HoMnO$_3$ in #185 / r²SCAN+D3 / modulus of elasticity in shear (isotropic): 79.6 GPa / isotropic Young's modulus: 208 GPa / ν$_{iso}$: 0.304 / C11: 240 GPa / C12: 121 GPa / C13: 138 GPa
GeO$_4$Zr in #88 / vdW-DF-cx / unit-cell parameter a: 4.875 angstrom / c lattice constant: 10.561 angstrom; vs experiment: a = 4.87, c = 10.57 Å (scheelite type)
rock-salt NV in #225 / BEEF-vdW / bulk modulus: 270 GPa; vs experiment: NV (Fm-3m): bulk modulus = 268 GPa (single crystal, film, Voigt-Reuss-Hill average of measured single-crystal elastic constants)
chalcopyrite CuGaS2 in I-42d / DFT-r2SCAN / optical dielectric constant: 7.37; vs experiment: electronic permittivity = 6.15 (chalcopyrite)